Computed values

Mo2 Ni3 O11 Te1 (#12); r2SCAN+U; crystal density 5.40 g/cm³; energy above the convex hull of competing phases -5 meV per atom
thallium iodide (#160); DFT-HSE06; computed electronic band gap 2.38 eV; vs measured: TlI (Cmcm): band gap 2.8 eV
MoOsAl2 (P4mm); DFT-PBE; crystal density 9.70 g/cm³; energy above the convex hull of competing phases 114 meV per atom; cohesive energy Ec 5.70 eV atom⁻¹; DOS at EF 0.18 per eV per atom
C3 Nb2 Pb2 Zr2 (#164); DFT-r2SCAN; crystal density 8.69 g/cm³; cohesive energy Ec 6.46 eV atom⁻¹; DOS at EF 0.324 per eV per atom
F6 Lu1 Mg1 Rb1 (#216); DFT-HSE06; computed lowest direct bandgap 9.39 eV
LiCrS2 (P-3m1); DFT-r2SCAN; ΔHf -1.30 eV atom⁻¹
Na2 O12 P4 Sr1 (#82); DFT-r2SCAN; V/N 13.5 Å³/atom; vs measured: Na2 O12 P4 Sr1 (P4/nbm): volume 12.74 Å³/atom (diffraction)
magnesium heptaboride (#65); DFT-PBE; magnetic moment per atom 0.00 Bohr magnetons per atom
Ba1 Mn2 O8 P2 (#1); DFT-r2SCAN; largest local moment 4.08 μ_B; net magnetization 0.00 T; magnetic energy difference ΔE = E_other − EFM (lowest-energy other order) -12 meV per magnetic atom
Ba2 La1 O6 Ta1 (#148); DFT-HSE06; computed lowest direct bandgap 5.30 eV; crystal density 7.12 g/cm³; energy above the convex hull of competing phases -13 meV per atom
half-Heusler YPdSb (#216); r2SCAN+rVV10; magnetic moment per atom 0.00 Bohr magnetons per atom
cadmium diphosphide (#98); DFT-PBE; crystal density 4.21 g/cm³; cohesive energy Ec 2.70 eV atom⁻¹; vs measured: CdP2 (α, Pna21): density 4.19 g/cm³ (single crystal, directly measured density)
K1 Li1 Si2 (#122); DFT-HSE06; computed lowest direct bandgap 2.17 eV
Na1 Pd1 Sn1 (#121); DFT-HSE06; computed electronic band gap 0.00 eV
CsCl-type ruthenium monosilicide; DFT-PBE; crystal density 8.47 g/cm³; energy above the convex hull of competing phases 7 meV per atom; cohesive energy Ec 6.29 eV atom⁻¹; DOS at EF 0.135 per eV per atom; vs measured: density 8.5 g/cm³ (β, B2)
Hg1 K4 P2 (#166); r2SCAN+rVV10; crystal density 2.84 g/cm³; cohesive energy Ec 2.13 eV atom⁻¹
CoMoCl6 (P1); r2SCAN+U+rVV10; crystal density 3.23 g/cm³; energy above the convex hull of competing phases 5 meV per atom
BiHgO2Cl (Pnma); r2SCAN+rVV10; V/N 20.6 Å³/atom
Ni3 Pt1 Rh5 (#44); DFT-PBEsol; crystal density 12.85 g/cm³; DOS at EF 1.80 per eV per atom
rutile chromium dioxide, double counting: following, kelvin: 600; PBEsol+DMFT at 600 K, paramagnetic; DMFT gap in the paramagnetic phase 0.0 eV; maximum persistent local magnetic moment along one axis in the paramagnetic state (DMFT) 1.9 μ_B; largest equal-time local moment ⟨m_z²⟩^(1/2) from dynamical mean-field theory (DMFT) 2.37 μ_B
Cd1 Ge1 K2 O4 (#82); DFT-r2SCAN; crystal density 4.10 g/cm³; energy above the convex hull of competing phases 1 meV per atom; cohesive energy Ec 4.01 eV atom⁻¹
Co1 Os3 Ti8 (#123); DFT-r2SCAN; ΔHf -0.45 eV atom⁻¹
TiAuSn (F-43m); DFT-r2SCAN; magnetic moment per atom 0.33 Bohr magnetons per atom
Cd1 Mg1 Te2 (#122); DFT-HSE06; computed electronic band gap 2.39 eV
Na1 O6 Rb1 Ta2 (#225), metal: Na; a search for the voltage window (r2SCAN), in part estimated by learned potentials; oxidative decomposition voltage relative to sodium metal 3.38 V; first-step Na extraction capacity 32 mAh/g
Ir1 Sb2 (#14); DFT-r2SCAN; V/N 22.4 Å³/atom
Li3 Mn4 O8 (#166); r2SCAN+U; ΔHf -2.04 eV atom⁻¹
In1 K1 S4 Sn1 (#10); DFT-PBE; ΔHf -0.73 eV atom⁻¹
hematite (ferric oxide); DFT-r2SCAN; crystal density 5.13 g/cm³; cohesive energy Ec 5.10 eV atom⁻¹; vs measured: density 5.2 g/cm³ (haematite), cohesive energy 4.98 eV per atom
Mn2PdO4 (Imma); DFT-r2SCAN; largest local moment 3.79 μ_B; net magnetization 0.90 T; absolute DOS spin polarization at EF 12 %; magnetic energy difference ΔE = E_other − EFM (lowest-energy other order) 21 meV per magnetic atom
Fe1 H5 Li1 Th1 (#44); DFT-r2SCAN; V/N 9.7 Å³/atom
Al1 Ir1 Mo1 (#216); r2SCAN+D4; magnetic moment per atom 0.00 Bohr magnetons per atom